NiAl2 (Fm-3m) / MACE-MPA-0 (machine-learned potential) / volume 15 Å³ per atom
ilmenite-type ZnTiO₃ / MACE-MPA-0 (machine-learned potential) / volume 11 Å³ per atom
AlCl₃ (R3̄), external pressure of 6 GPa / HSE06+D3 / volume 19 Å³ per atom; vs experiment: AlCl3 (C2/m) at ambient pressure: volume 22.09 Å³/atom (diffraction)
In₂PSb (R3m) / r2SCAN+rVV10 / volume 30 Å³ per atom
ScNi5 (F-43m) / r²SCAN / volume 12 Å³ per atom; vs experiment: ScNi5 (P6/mmm): volume 12.34 Å³/atom (diffraction)
Pb₃O₄ (Pbam) / r2SCAN-L / volume 17 Å³ per atom; vs experiment: Pb3O4 (P42/mbc): volume 18.20 Å³/atom (293 K, diffraction)
Sr4NBiO (I4mm) / r2SCAN-L / volume 27 Å³ per atom
rhombohedral Al4C3 (R-3m), -0.75% biaxial strain in the (11-20) plane / PET-OMAD-S (machine-learned potential) / volume 11 Å³ per atom; vs experiment: unstrained Al4C3 (R-3m): volume 11.42 Å³/atom (diffraction)
HfRu₂Ge (Fm3̄m) / MACE-MPA-0 (machine-learned potential) / volume 15 Å³ per atom
Gd3ScO (Pm-3m), at 4.5 GPa / PBEsol (remark: not the ground state) / volume 21 Å³ per atom
MoPt2Ni (P4/mmm) / r²SCAN / volume 14 Å³ per atom
Pb₃SnO₆ (R3̄) / HSE06 / volume 14 Å³ per atom
In₂GaAlSb₄ (Pm) / r²SCAN / volume 32 Å³ per atom
Cu₂ScAlSe₄ (I4̄2m), under biaxial strain of +1% in the (001) plane / vdW-DF3-opt1 / volume 23 Å³ per atom
full-Heusler TiFe₂Sn / LDA / volume 13 Å³ per atom; vs experiment: volume 14.01 Å³/atom (diffraction)
TaPd₂ (Immm) / PBEsol / volume 15 Å³ per atom; vs experiment: volume 15.36 Å³/atom (diffraction)
β-HfMo₂O₈ (C2/c), uniaxial [100] strain of -3% / r²SCAN / volume 13 Å³ per atom
SiGe₄C (P3m1), uniaxial [11̄00] strain of +2.25% / LDA / volume 18 Å³ per atom
BaAl₂PbO₆ (R3̄) / HISS / volume 15 Å³ per atom
Ti4PtLi (P4/mmm), -0.8% biaxial strain in the (110) plane / PBEsol / volume 16 Å³ per atom
MgSnN2 (Pna21) / PET-OMAD-S+D3(BJ) (machine-learned potential) / volume 14 Å³ per atom
MgCd₂ZnS₄ (P4̄2m) / r²SCAN / volume 23 Å³ per atom
HfTaVSi6 (P2) / HSE06 / volume 14 Å³ per atom
BaSe₃ (Pc) / PET-OMAD-S (machine-learned potential) (remark: doubtful) / volume 30 Å³ per atom; vs experiment: BaSe3 (P-421m): volume 28.15 Å³/atom (diffraction)
Au₄Sn₃GeAs₄ (P1) / r2SCAN+D3(BJ)-ATM / volume 24 Å³ per atom
MgAgAl₄ (C2/m), under biaxial strain of +2.4% in the (001) plane / HSE06 / volume 18 Å³ per atom
MgZnO₂ (P3m1), under biaxial strain of +2% in the (0001) plane / PBEsol / volume 12 Å³ per atom
Ti₂Zr₂N (P4/mmm) / HSE12 / volume 16 Å³ per atom
Ti₄PdAg₃ (P4/mmm) / PBEsol / volume 16 Å³ per atom
AuMnS₂ (R3̄m) / SevenNet-l3i5 (machine-learned potential) / volume 18 Å³ per atom
H₅NI₂ (Imm2) / PBEsol+D3(BJ) / volume 18 Å³ per atom
BaSr₃Mg₂Sb₄ (Cm) / vdW-DF / volume 37 Å³ per atom